α-cristobalite-like CO2, (0 0 1) face, slab thickness = 12.7 Å / PBE / surface energy: -0.73 J/m²
β-Si3N4, (0001) face, slab thickness = 4.4 Å / PBE0@PBE / calculated smallest direct gap: 3.576 eV [experimental value: bulk Si3N4 (Fd-3m): band gap = 5.05 eV]
Si2CGe (Cm), (0 1 0) face, slab thickness = 8.5 Å / PBEsol / mean distance to the nearest neighbour: 1.994 Å / distance between the film's outermost nuclei: 8.235 Å / shortest distance between two atoms: 1.786 Å
Cs2BrCl (P4/mmm) / PBEsol / hole mass (harmonic mean over directions): 0.990 m_e / highest zone-centre vibration of the computed cell: 97.86 cm⁻¹ / energy of mixing from CsCl and CsBr in the Pm-3m structure: 7.759 meV/atom
Ga5PAs4 (R3m), (11-20) face, slab thickness = 6.0 Å / revTPSS / calculated band gap: 0.18 eV [experimental value: bulk GaP0.2As0.8 (alloy, F-43m): band gap = 1.65 eV (300 K, direct, electroreflectance)]
InAl2N3 (Cm), neutral N vacancy (site 3 of 6), 36-atom cell / LDA (remark: doubtful) / net spin moment of the cell: 0.342 μB / largest spin moment on one atom: 0.030 μB
Na2TaNbO6 (R3) / SevenNet-0 (machine-learned potential) / transverse speed of sound in a polycrystal: 3.038 km/s / elastic Debye temperature: 436.6 K
NiPt2Pd3Si3 (Amm2) / PBEsol / density of states within about 0.4 eV of the Fermi level: 0.224 states/eV per atom / energy of mixing from PtPdSi and NiPdSi in the Amm2 structure: -27.83 meV/atom